Calculations on Ni₃IrPt₄ (space group I4/mmm, No. 139) with SevenNet-l3i5 (machine-learned potential) yield a lowest ω_opt(Γ) (< 0 if imaginary) of 57.83 1/cm.
Calculations on FeIr₄Al₃ (space group P4/mmm, No. 123) with r2SCAN yield a C13 of 192.1 GPa, a C33 of 371.6 GPa, a C44 of 145.8 GPa, a largest local magnetic moment (spin contribution) of 3.441 Bohr magnetons, a Poisson's ratio (Voigt–Reuss–Hill average) of 0.305 and a polycrystalline longitudinal elastic wave velocity vl of 5.366 km/s.
With PBEsol, we obtain for Cs₂NaTiCl₆ (space group Fm3̄m, No. 225) (under an applied pressure of 1.5 GPa) a spin polarisation of the electronic states near the Fermi level of 100 % and a largest local magnetic moment (spin contribution) of 0.824 Bohr magnetons.
With PBEsol, we obtain for Nb₂W₃Pt (space group Cmmm, No. 65) an average volume per atom of 16.1 Å³/atom.
Calculations on Hf₂N₂Se (space group Immm, No. 71) with PBEsol (remark: without LO-TO splitting) yield a top zone-centre optical mode of 676 1/cm.
Calculations on Ge (space group Ia-3) with r2SCAN yield an electronic density of states near the Fermi level (within about 0.2 eV) of 0.170 states/eV per atom.
Calculations on N (space group R3̄c, No. 167) (under an applied pressure of 0.5 GPa) with evGW0@r2SCAN (remark: doubtful: the pseudopotential, basis or grid may have caused an error) yield a calculated smallest direct gap of 13.98 eV. As measured, N2 (Pa-3) has an optical gap of 8.5 eV (film, 6 K, VUV absorption).
Calculations on TaPCl (space group Cm, No. 8) with MS0 (remark: doubtful: it includes the strain energy of another functional's geometry) yield an enthalpy of formation of -0.51 eV/atom.
Calculations on K₂H₄CoS₂O₁₀ (space group P1̄, No. 2) with N12 yield a largest local magnetic moment (spin contribution) of 2.576 Bohr magnetons.
Calculations on ordered CdS₀.₅Te₀.₅ (space group R3m, No. 160) (ordered R3m structure with 12% unlike-atom pairs) with BEEF-vdW yield an energy relative to the R3m ordering with 25% unlike pairs of -1.667 meV/atom.
With PBEsol, we obtain for RhCo₇ (space group Fm3̄m, No. 225) (remark: without LO-TO splitting) a top zone-centre optical mode of 267 1/cm.
Calculations on Na₂BeSnP₂ (space group P3m1, No. 156) (lattice parameters set to Na₂BeGeP₂ values) with PBEsol yield a C33 of 76.79 GPa, a C44 of 11.51 GPa, a Poisson's ratio (Voigt–Reuss–Hill average) of 0.294, a polycrystalline longitudinal elastic wave velocity vl of 5.318 km/s, a polycrystalline transverse sound velocity of 2.871 km/s and a θD from elastic constants of 355.4 K.